{"formula": "NaSCN", "sg": "Pnma", "experiment": "volume = 19.36 Å³/atom (diffraction)", "xc": "r²SCAN", "mean atomic volume [Å³/atom]": 19}
{"formula": "Nb5Te8", "sg": "C2/m", "xc": "r2SCAN+rVV10", "equilibrium morphology flatness": 3.68, "area fraction of the dominant facet family in the Wulff shape [%]": 65, "weighted surface energy of the Wulff shape [J/m^2]": 0.42, "E_f of a 5 nm nanoparticle [eV atom⁻¹]": -0.398}
{"formula": "CuHgSe2(110) surface", "sg": "I-42d", "xc": "r2SCAN+rVV10", "WF [eV]": 5.7}
{"formula": "Mg4Se3S", "sg": "Pmm2", "xc": "r2SCAN+rVV10", "ΔE_f [eV atom⁻¹]": -1.5}
{"formula": "Sr2CaUO6", "sg": "P21/c", "xc": "r2SCAN+rVV10", "Wulff shape elongation": 1.05, "equilibrium morphology flatness": 1.013, "area fraction of the dominant facet family in the Wulff shape [%]": 25, "weighted surface energy of the Wulff shape [J/m^2]": 1.27, "E_f of a 5 nm nanoparticle [eV atom⁻¹]": -3.287, "sphericity of the Wulff shape": 0.95}
{"formula": "MgZn4O5", "sg": "P3m1", "xc": "r²SCAN", "remark": "or more", "m_h* along the heaviest direction [m₀]": 50}
{"formula": "B2 IrAl", "xc": "PBEsol", "modulus of rigidity (G) [GPa]": 119, "elastic modulus (E) [GPa]": 309}
{"formula": "CdInAlO4", "sg": "Cmcm", "xc": "HSE06", "theoretical bandgap energy [eV]": 2.9}
{"formula": "NaAlTe2", "sg": "Ibam", "xc": "r²SCAN", "mean atomic volume [Å³/atom]": 30}
{"formula": "YZrSn", "sg": "I4/mmm", "xc": "r²SCAN", "ΔE_f [eV atom⁻¹]": -0.7}
{"formula": "Sn3O4", "sg": "P21/c", "xc": "r2SCAN+rVV10", "ΔE_f [eV atom⁻¹]": -1.6}
{"formula": "CaIn2Sb2", "sg": "P63/mmc", "xc": "r2SCAN+rVV10", "Wulff shape elongation": 1.15, "equilibrium morphology flatness": 1, "area fraction of the dominant facet family in the Wulff shape [%]": 37, "weighted surface energy of the Wulff shape [J/m^2]": 0.70, "E_f of a 5 nm nanoparticle [eV atom⁻¹]": -0.396, "sphericity of the Wulff shape": 0.96}